{"compound": "chalcopyrite MgP2Si", "system": "ε_[110] = +2%, uniaxial", "method": "DFT-r2SCAN", "static dielectric constant": 10}
{"compound": "STi", "space_group": "No. 187", "method": "DFT-HSE06", "remark": "without LO-TO splitting", "highest optical phonon frequency at Γ [cm⁻¹]": 396}
{"compound": "NbP2Ti", "space_group": "No. 160", "method": "SCAN", "formation enthalpy [eV/atom]": -1.1}
{"compound": "BaCd2AgGe", "space_group": "I4mm", "method": "DFT-PBEsol", "lowest zone-centre optic mode frequency (negative when imaginary) [cm⁻¹]": 65.14, "phonon-induced electrical resistivity parallel to the basal plane at 300 K [μΩ-cm]": 21.04, "phonon-limited resistivity along the c axis at 300 K [μΩ-cm]": 13.63, "electron-phonon coupling parameter": 0.322, "electron mean free path (EMFP) at 300 K [nm]": 10.46}
{"compound": "AlGa2InP4", "space_group": "No. 82", "method": "PET-OMat-S (machine-learned potential)", "lattice thermal conductivity at 300 K, averaged over x, y and z [W/m-K]": 31.03, "lattice thermal conductivity κ_⊥ (normal to c) at 300 K [W/m-K]": 32.32, "c-axis κ_lat at 300 K [W/m-K]": 28.44, "Tr(κ_L)/3 at 300 K with zero isotopic mass variance [W/m-K]": 31.43}
{"compound": "AlHfY", "space_group": "No. 129", "method": "DFT-r2SCAN", "ρ × λ parallel to the c axis [10⁻¹⁶ Ω m²]": 21.25}
{"compound": "Cs2F4Sr", "space_group": "No. 139", "system": "4 GPa", "method": "DFT-HSE06", "volumetric strain [%]": -9.524}
{"compound": "Br2NbTe2", "space_group": "No. 2", "method": "HSE06+D3(BJ)", "remark": "without LO-TO splitting", "highest optical phonon frequency at Γ [cm⁻¹]": 282}
{"compound": "wurtzite CdTe", "space_group": "No. 186", "method": "PBEsol+D3(BJ)", "remark": "without LO-TO splitting", "highest optical phonon frequency at Γ [cm⁻¹]": 159, "experiment": "CdTe (F-43m): highest zone-centre phonon = 141 cm⁻¹ (Raman scattering)"}
{"compound": "Cd2Se3TeZn2", "space_group": "No. 5", "method": "MACE-MPA-0 (machine-learned potential)", "Voigt–Reuss–Hill shear modulus [GPa]": 18.02, "isotropic Young's modulus in the Voigt–Reuss–Hill (VRH) scheme [GPa]": 47.75, "isotropic Poisson ratio (VRH)": 0.324, "polycrystalline longitudinal sound velocity [km s⁻¹]": 3.619, "shear sound speed (polycrystalline) [km s⁻¹]": 1.845, "Debye temperature from elastic wave velocities [K]": 202.1}
{"compound": "rocksalt NTi", "space_group": "No. 225", "system": "+2% isotropic strain within the (111) plane", "method": "SCAN+rVV10", "density of states within about 0.2 eV of the Fermi energy [states/eV per atom]": 0.420, "average v_F [10⁵ m/s]": 7.070, "E(ε) − E(0) [meV/atom]": 15.06, "⟨σ_∥⟩ (tension positive) [GPa]": 10.86}
{"compound": "In2IrLa", "space_group": "No. 63", "method": "SCAN", "remark": "doubtful: it includes the strain energy of another functional's geometry", "formation enthalpy [eV/atom]": -0.7}